RhCoCuAl3 (Amm2), (010) surface, 6.2 Å film | r2SCAN | specific surface energy 1.6 J/m2
monoclinic PtTe5 (P2/m, No. 10), (100) facet, film thickness 15.3 Å | SevenNet-l3i5 (machine-learned potential) | specific surface energy 0.1 J/m2
rock-salt CHf (Fm-3m, No. 225) | LDA | density of states N(E) averaged over approximately EF ± 0.4 eV 0.144 states/eV per atom
U2N2Te (I4/mmm) | r²SCAN+SOC | total magnetic moment per atom 0.8 μB/atom
monoclinic H3LiO2 (C2/m, No. 12) | HSE06+D3 | average volume per atom 7 Å³ per atom [measured: volume 7.59 Å³/atom (diffraction)]
rhombohedral BiLaTeY (R3m, No. 160), (11-20) facet, film thickness 6.7 Å | PBEsol | WF 3.4 eV
tetragonal Cu2GaLaSn (P4/nmm, No. 129), (100) facet, film thickness 4.4 Å | HISS (remark: doubtful: it includes the strain energy of another functional's geometry) | specific surface energy 1.2 J/m2
cubic HfIrMoZr (F-43m, No. 216) | optB88-vdW | density of states N(E) averaged over approximately EF ± 0.4 eV 0.793 states/eV per atom
monoclinic BHf3Se3 (P21/m, No. 11), (010) facet, film thickness 8.9 Å | HSE06 (remark: doubtful: it includes the strain energy of another functional's geometry) | specific surface energy 1.4 J/m2
tetragonal Br5K2Ni (P4/mmm, No. 123), Se_Br (5-fold site), site fraction 1/20 | r2SCAN (remark: doubtful: the cells may differ in a second way, such as a distortion that only some of them made, so their differences needn't come from the stated change) | density of states N(E) averaged over approximately EF ± 0.4 eV 0.220 states/eV per atom | spin polarization P close to the Fermi level -34.00 % | net μ_spin per cell 0.500 μ_B | largest local spin magnetic moment μ_spin 1.332 μ_B
tetragonal PdTa (P4/mmm, No. 123), (110) facet, film thickness 11.8 Å | PBEsol | WF 4.4 eV
tetragonal Ag2Cu2S4Ti (I-42m, No. 121), P_S, site fraction 1/16 | HISS | calculated largest eigenvalue gap in the neighborhood of the Fermi level 1.630 eV | calculated energy separation between the highest filled and lowest empty states 0.690 eV | net μ_spin per cell 1 μ_B | largest local spin magnetic moment μ_spin 0.243 μ_B
tetragonal SnTe3 (P4/nmm, No. 129) | LDA | density of states N(E) averaged over approximately EF ± 0.2 eV 0.451 states/eV per atom
tetragonal BiIn (P4/nmm, No. 129) | AM05 | density of states N(E) averaged over approximately EF ± 0.4 eV 0.356 states/eV per atom
InBi4Te7 (P-3m1), W substituting for Bi (site 1 of 2), 25% W | r²SCAN-L | density of states N(E) averaged over approximately EF ± 0.4 eV 0.449 states/eV per atom
ThPb3, (111) film, about 11 Å thick, with Bi for the outermost Pb | optB86b-vdW | WF 4.1 eV
orthorhombic CsTe (Pbam, No. 55), Bi_Te, site fraction 1/16 | revPBE0 | calculated largest eigenvalue gap in the neighborhood of the Fermi level 1.567 eV | calculated energy separation between the highest filled and lowest empty states 1.567 eV | net μ_spin per cell 1 μ_B | largest local spin magnetic moment μ_spin 0.317 μ_B
YPdTl (P31m), neutral Pd vacancy (next to 3 Tl and 6 Y), 27-atom cell, from the pure elements | HSE06 (remark: doubtful: it includes the strain energy of another functional's geometry) | ΔEf 2.2 eV
orthorhombic KO3Ta (Cmmm, No. 65), V_O^0 (site 3 of 3), 30-atom cell, chemical potentials of the pure elements | PBEsol | ΔEf 6.2 eV
Ba2Cu2BiS5 (C2/m) | r2SCAN | lattice constant a 13.60 Å | length of lattice vector b 4.081 Å | c-axis lattice parameter 9.436 Å | ρ_calc 5.408 g/cm3 | mean nearest-neighbour distance 2.553 Å | angle between the a and c axes of the conventional cell 115.3 °
CdSiAs2 (P-4m2), neutral Cd vacancy, 32-atom cell, from the pure elements | vdW-DF3-opt1 (remark: doubtful: it includes the strain energy of another functional's geometry) | ΔEf 0.4 eV
orthorhombic Al4La2MgZn3 (C222, No. 21), Sn_Al (site 1 of 3), site fraction 1/12 | PBEsol | substitution energy 0.0 eV
rhombohedral InSe, Nb_In (site 2 of 2), site fraction 1/14 | LDA | net μ_spin per cell 2 μ_B | largest local spin magnetic moment μ_spin 1.301 μ_B
In2SSe2 (C2/m), sheet, 2 layers | r²SCAN+D3(BJ) | calculated band gap 1.9 eV